With r2SCAN+rVV10, we obtain for Au3K2RbP2 (R-3m, #166) a mass density of 6.42 g/cm3, an energy relative to the most stable decomposition products of -13 meV atom⁻¹ and a crystal binding energy relative to isolated atoms of 3.21 eV/atom. With DFT (r2SCAN), we obtain for BeCN2 (I-4m2, #119) a volume per atom of 9.4 Å³ per atom. With evGW0 from r2SCAN, we obtain for Zn3MgO4 (Cm, #8) a minimum vertical QP gap in eigenvalue-only self-consistent GW with fixed W (evGW0) of 4.05 eV. When Mg0.25Zn0.75O (alloy, wurtzite, P63mc) is measured, the band gap is 3.8 eV (film, 300 K, optical absorption). Calculations on AgIn5Te8 (P-42m) with r2SCAN+rVV10 yield an aa component of the lattice thermal conductivity tensor at 300 K (BTE with r2SCAN force constants) of 2.20 W m⁻¹ K⁻¹, a r2SCAN lattice thermal conductivity κL in the b direction at 300 K from the phonon Boltzmann equation of 2.20 W m⁻¹ K⁻¹, a κL along c at 300 K (r2SCAN-BTE) of 1.06 W m⁻¹ K⁻¹, a κ-weighted median phonon MFP (r2SCAN, BTE, 300 K) of 32.2 nm, a lattice contribution to the thermal conductivity at 300 K (directional average, single isotope per element, r2SCAN + BTE) of 1.83 W m⁻¹ K⁻¹ and a relative weight of four-phonon processes in the scattering of heat-conducting phonons at 300 K (r2SCAN Boltzmann transport) of 17.2 %. Measurements on it find a thermal conductivity of 1.08 W/(m K) (polycrystal, 295 K, laser flash). Calculations on Ge3As2O9 (P6_3/m, #176) with DFT (r2SCAN) yield a ΔEf of -1.57 eV/atom. With DFT (r2SCAN), we obtain for Zn3Fe2 (I4/mmm, #139) an intermediate principal plasma energy normalized to the largest of 1, a solar absorptivity of a planar surface of 35 %, a visible light transmittance of a film 10 nm thick of 25 %, a LSPR quality factor −ε′/ε″ (λ = 633 nm) of 0.14, a reflectance at 633 nm of 55 % and a polarization-dependent reflectance difference (633 nm) of 12 points. With r2SCAN, for the best-conducting or the mean polarisation, we obtain for TiOBr (titanium oxybromide) (Pmmn, #59) a ħω_p of the lowest plasmon (most conductive polarisation or polarisation average) of 2.26 eV. Calculations on MgAl10O16 (Cm) with DFT (r2SCAN) yield a magnetization M of 0.00 μB/atom. Calculations on Ba2Si5N8 (Pmn2_1, #31) with hybrid DFT (HSE06) yield a calculated bandgap energy of 4.13 eV. In experiments on Ba2Si5N8 (Pmn21), the optical gap is 4.0 eV (approximate, reflection spectra). With DFT (r2SCAN), we obtain for the (100) surface of Fe7Ni5 (P4/mmm) an E_surf of 2.54 J/m2. With DFT (r2SCAN), we obtain for Sc2GeO5 (P2_1/c, #14) an incompressibility of 146 GPa. With hybrid DFT (HSE06), we obtain for forsterite (magnesium orthosilicate) a calculated bandgap energy of 6.70 eV. When Mg2SiO4 (Pnma) is measured, the band gap is 8.7 eV (forsterite, 300 K, normal-incidence specular reflectance).